formula  space group  system  experimental value  theory  remark  result
monoclinic Cd5MgS4Te2  Cm  -  -  PBEsol0  -  calculated widest gap near the Fermi level 2.304 eV; calculated gap between filled and empty levels 2.304 eV
LiH3O2  C2/m  -  -  HSE06+D3(BJ)  -  calculated widest gap near the Fermi level 6.820 eV; calculated gap between filled and empty levels 6.820 eV
In5Ga3P8  Cm  neutral In vacancy (site 3 of 5), 32-atom cell  -  HSE06  -  calculated widest gap near the Fermi level 1.293 eV; calculated gap between filled and empty levels 0.000 eV
monoclinic Zn2HgSSe2  Cm  neutral S monovacancy (V_S), supercell size: 36 atoms  -  HSE06  -  calculated widest gap near the Fermi level 1.804 eV; calculated gap between filled and empty levels 1.804 eV
tetragonal Zn4Hg3S7  I-4m2  -  -  PBEsol  -  calculated widest gap near the Fermi level 0.634 eV; calculated gap between filled and empty levels 0.634 eV
rhombohedral CdPb3S2Se2  R3m  P on the S site (P_S) (next to 3 Cd and 3 Pb), 1 out of 8  -  HSE06  -  calculated widest gap near the Fermi level 0.905 eV; calculated gap between filled and empty levels 0.000 eV
orthorhombic CdPb3S4  Imm2  -  -  B1WC  -  calculated widest gap near the Fermi level 1.575 eV; calculated gap between filled and empty levels 1.575 eV
monoclinic MoCaBa2O6  C2/m  -  -  B1WC  -  calculated widest gap near the Fermi level 3.489 eV; calculated gap between filled and empty levels 3.489 eV
Hf2ZrSnSe8  P3m1  -  -  rev-vdW-DF2  -  calculated widest gap near the Fermi level 0.336 eV; calculated gap between filled and empty levels 0.336 eV
rhombohedral Al6C3N2  R-3m  Co on the Al site (Co_Al) (next to 3 C), 1 out of 18  -  HSE06  doubtful  calculated widest gap near the Fermi level 0.508 eV; net spin moment of the cell 2 μB
Ga6Al2NP7  R3m  Se substituting for P (site 3 of 7), 1 in 21  -  HSE06  doubtful: the k-mesh, or the interpolation on it, may be too coarse  calculated widest gap near the Fermi level 0.664 eV
Ba2In2O5  Ima2  Tl substituting for In (4-fold site), 25% Tl  Ba2In2O5 (Ima2): optical gap = 2.94 eV (at an unstated temperature, by diffuse reflectance spectroscopy, on a polycrystal)  HSE06  -  calculated widest gap near the Fermi level 1.892 eV; calculated gap between filled and empty levels 1.892 eV
orthorhombic BaP10  Cmc21  -  -  HSE06  -  calculated widest gap near the Fermi level 1.965 eV; calculated gap between filled and empty levels 1.965 eV
wolframite-type indium orthovanadate  P2/c  Nb on the vanadium site (Nb_V), 1 out of 4  -  HSE06  -  calculated widest gap near the Fermi level 3.335 eV; calculated gap between filled and empty levels 3.335 eV
monoclinic Al2Cu2STe3  C2  As on the Te site (As_Te) (site 1 of 2), 1 out of 12  -  SCAN+rVV10  -  calculated widest gap near the Fermi level 1.306 eV; calculated gap between filled and empty levels 0.000 eV
hexagonal GaInSe2  P-6m2  S on the Se site (S_Se) (site 2 of 4), 1 out of 24  -  HSE06+D3(BJ)  -  calculated widest gap near the Fermi level 1.276 eV; calculated gap between filled and empty levels 1.276 eV